DFT results

Formula  Symmetry  Case  Theory  V/N [Å^3/atom]  lab value
tetragonal CuAgTi$_{2}$  No. 99  -  DFT (r2SCAN)  15.5  -
B2 AlCo  No. 221  at 2.5 GPa  EAM (force field)  12.8  -
rock-salt SiC  No. 225  -  vdW-DF-C09  8.4  SiC (R3m): volume = 10.34 Å³/atom (diffraction)
tetragonal SMoO$_{6}$  No. 90  -  MACE-MPA-0 (machine-learned potential)  14.8  SMoO6 (C2/c): volume = 14.08 Å³/atom (153 K, diffraction)
hexagonal PbGe  No. 186  under biaxial strain of +1.5% in the (11-20) plane  rVV10  35.2  -
trigonal CuPdCo  No. 164  under biaxial strain of -0.75% in the (0001) plane  SevenNet-0 (machine-learned potential)  12.9  -
orthorhombic ordered PbTe$_{0.5}$S$_{0.5}$  No. 69  -  DFT (LDA)  26.8  -
orthorhombic ordered VSn$_{0.5}$Si$_{0.5}$H  No. 25  -  PET-OMat-S (machine-learned potential)  11.4  -